crystal & symmetry & case & functional & remark & result & experiment \\
\hline
delafossite CuFeO2 & R-3m & temperature: 300 & HSE & without scattering by spins & lattice thermal conductivity (LTC) along the highest-LTC direction, HSE06-BTE, 300 K 36.07 W/m-K; direction-averaged LTC in the isotopically pure limit at 300 K (phonon BTE at the HSE06 level) 24.29 W/m-K; lattice thermal conductivity along the a axis at 300 K from the Boltzmann transport equation with HSE06 17.87 W/m-K; κ_lat along the b axis at 300 K from the phonon Boltzmann equation in HSE06 17.87 W/m-K; lattice thermal conductivity along the c axis at 300 K (BTE, HSE06) 36.07 W/m-K & thermal conductivity 6 W/(m K) (304 K), thermal conductivity 8.6 W/(m K) (301 K) \\
Li3Ag5Si4P8 & P2, #3 & temperature: 300 & Boltzmann equation in r2SCAN & - & orientationally averaged κ_lat at 300 K from r2SCAN 0.97 W/m-K; 300 K lattice thermal conductivity (LTC) in the lowest-κ direction from r2SCAN Boltzmann transport calculations 0.88 W/m-K; κ_L anisotropy (max/min) at 300 K from the r²SCAN phonon BTE 1.25; average phonon broadening relative to mode frequency at 300 K from the BTE with the r2SCAN functional 6.30 %; proportion of κ_L due to wave-like phonon tunnelling at 300 K (Boltzmann equation, r2SCAN) 27.00 % & - \\
Mg2CdAs2 & P3m1, #156 & - & r2SCAN+rVV10 & - & volume per atom 21.5 Å^3/atom & - \\
NiWSe2Cl2 & P3m1, #156 & temperature: 300 & r2SCAN+rVV10 & - & four-phonon scattering fraction for heat-carrying modes at 300 K from the Boltzmann transport equation with r2SCAN 5.3 %; Λ at κ_cum/κ_L = 0.5 (r2SCAN phonon BTE, 300 K) 75.7 nm & - \\
MgRhIn & P-62m, #189 & - & r²SCAN & - & volume per atom 17.8 Å^3/atom & - \\
Ba2GaTaO6 & Fm-3m, #225 & temperature: 300 & Boltzmann equation in the hybrid HSE06 & - & average lattice thermal conductivity at 300 K (HSE06) 7.6 W/m-K; lattice thermal conductivity along the least conductive direction at 300 K (BTE, HSE06) 7.55 W/m-K; HSE06 Boltzmann-transport lattice thermal conductivity anisotropy (highest/lowest direction) at 300 K 1.00; phonon ⟨Γ/ω⟩ at 300 K (HSE06, BTE) 2.02 %; wave-like tunneling fraction of κ_L at 300 K from the Boltzmann transport equation with HSE06 5.47 % & - \\
Hg2Sn17 & Fd-3m, #227 & - & HSE & - & calculated energy band gap 1.30 eV & - \\
BaCuPH & P4/nmm, #129 & - & r2SCAN+rVV10, for the best-conducting or the mean polarisation & - & lowest plasmon energy (best-conducting or mean polarization) 1.48 eV & - \\
InGa5N6 & P-4m2, #115 & - & HSE & - & calculated energy band gap 2.26 eV & - \\
ordered Cd0.5Zn0.5Sb & P21/c, #14 & - & r²SCAN & - & volume per atom 26.8 Å^3/atom & - \\
Tl2GeS4 & P21/c & - & DD-r2SCANH with spin-orbit coupling & - & calculated energy band gap 2.76 eV & - \\
Mg4Hf11N16 & I4/mmm, #139 & - & r²SCAN & - & polarization contrast in reflectance at 555 nm 14 points & - \\
NaScS2 & R-3m, #166 & temperature: 300 & HSE & - & lattice thermal conductivity along the c axis at 300 K (BTE, HSE06) 2.85 W/m-K & - \\
triclinic CuWO4 & P-1 & - & r2SCAN+U & - & E_f -1.74 eV per atom & formation enthalpy -1105 kJ/mol (298 K) \\
Ru2TaIn & Fm-3m & temperature: 300 & r2SCAN+rVV10 & without scattering by electrons & lattice thermal conductivity along the most conductive direction at 300 K (BTE, r2SCAN) 23.94 W/m-K; lattice contribution to the thermal conductivity at 300 K (directional average, single isotope per element, r2SCAN + BTE) 25.84 W/m-K; aa component of the lattice thermal conductivity tensor at 300 K (BTE with r2SCAN force constants) 23.94 W/m-K; phonon thermal conductivity along b at 300 K from r²SCAN Boltzmann transport calculations 23.94 W/m-K; r2SCAN BTE lattice thermal conductivity along c at 300 K 23.94 W/m-K & - \\
Al3AsS6 & P63 & - & DFT-LDA & - & TDDFT reflectance at 58.4 nm 6.2 %; TDDFT reflectance at 30.4 nm 0.17 %; attenuation length at a wavelength of 58.4 nm from time-dependent DFT 25.8 nm; attenuation length at a wavelength of 30.4 nm from time-dependent DFT 242.7 nm & - \\
MgIn2SnO6 & R3, #146 & temperature: 300, bands: hse06, carriers: electrons, doping: 19 & strained cells' levels (r2SCAN, without spin-orbit coupling) & - & deformation potential Ξ of the conduction band 5.8 eV & - \\
W2Re2Al3 & I4/mmm, #139 & - & r²SCAN & - & calculated energy band gap 0.00 eV & - \\
Sc4Te3I2 & P-3m1 & - & vdW-DF-cx & - & E_f -1.18 eV per atom & - \\
Zn2GeO4 & I-42d & - & r²SCAN & - & E_f -1.74 eV per atom & - \\
NaAg3Ti2Se6 & Cm, #8 & - & r2SCAN+rVV10 & - & E_f -0.80 eV per atom & - \\
Si19C4 & P-43n, #218 & - & r²SCAN & - & shear modulus 66 GPa; Young's modulus 164 GPa & - \\
C40 VSi2 & P6422 & (21-30) surface & r²SCAN & - & surface energy 2.31 J/m2 & - \\
LiCuTe & R-3m, #166 & - & r2SCAN+D4 with the gap of HSE06 & - & shortest wavelength with anomalous dispersion in a waveguide 770 nm & - \\
BaPb4O5 & P4/n, #85 & - & HSE & without LO-TO splitting & highest-frequency Γ mode without LO–TO splitting 485 cm⁻¹ & - \\
Zr3Al2 & P42/mnm & spin-orbit: if heavy & r²SCAN & - & α²F-weighted log-average phonon energy from r2SCAN, including any correction for SOC 12.4 meV; clean-limit London penetration depth (r2SCAN, with any spin-orbit correction) 101 nm; clean-limit coherence length (r2SCAN, with any SOC correction) 18 nm; relative width of the superconducting gap distribution on the Fermi surface in r2SCAN, with any spin-orbit coupling correction 68 %; λ⟨ω²⟩ (r2SCAN, with any SOC correction) 236 meV² & - \\
PbSe (lead(II) selenide) & I41/amd, #141 & - & HSE & - & calculated E_g (direct) 1.34 eV & PbSe (rocksalt, Fm-3m): smallest direct gap 0.29 eV (300 K, direct) \\
ZrTl3 & I4/mmm, #139 & (1 1 2) surface plane & r2SCAN+rVV10 & perhaps lowered by a distortion & surface energy 0.80 J/m2 & - \\
La3Ga3Al2O12 & Ia-3d, #230 & - & r²SCAN & - & magnetic moment 0.00 μB/atom & - \\
Y3SbTe2 & Immm, #71 & - & r2SCAN+rVV10 & - & magnetic moment 0.00 μB/atom & - \\
Ra4Sn & P4/nbm & - & r²SCAN & - & volume per atom 62.8 Å^3/atom & - \\
Y4InN3 & P63/mmc, #194 & - & r²SCAN & - & bulk modulus K 118 GPa & - \\